* HfAlCSi (R3m): PET-OMat-S (machine-learned potential) K_0 142 GPa
* ordered HgSe₀.₅Te₀.₅ (R3m): rev-vdW-DF2 K_0 39 GPa
* ordered Sc₀.₇₅In₀.₂₅N (C2/m): MACE-MPA-0 (machine-learned potential) K_0 184 GPa
* HfZr2O6 (C2): PBEsol K_0 32 GPa
* Sc2AlN3 (P-3m1): MACE-MPA-0 (machine-learned potential) K_0 214 GPa
* niobium arsenide (P6₃/mmc): PBE K_0 158 GPa [experiment: NbAs (tetragonal, I41md): bulk modulus = 179.6 GPa (powder, 300 K, high-pressure XRD)]
* CaSrNb₂O₆ (P4/mmm): MACE-MPA-0 (machine-learned potential) K_0 181 GPa
* InGaAlP₃ (P3m1): PBEsol K_0 78 GPa
* LiAgCl₂ (P3m1): PBE K_0 24 GPa
* ZnSiN2 (P3m1): PET-MAD-S 1.6 (machine-learned potential) K_0 184 GPa
* CoW₂Ge₃Si₃ (I4mm): PET-OMat-S (machine-learned potential) K_0 175 GPa
* Hg₂ZnS₂Se (Cm): Stillinger-Weber (force field) K_0 66 GPa
* HgCd2STe2 (P3m1): PET-OMat-S (machine-learned potential) K_0 38 GPa
* InAlPSb (P3m1): PBE+D3(BJ) K_0 58 GPa
* Fe₆PtNi (P4/mmm): EAM (force field) (remark: doubtful: it relaxed to a cell whose proportions differ from the given one's by over 8%) K_0 193 GPa
* PbSi₃C₄ (P3m1): PBEsol K_0 180 GPa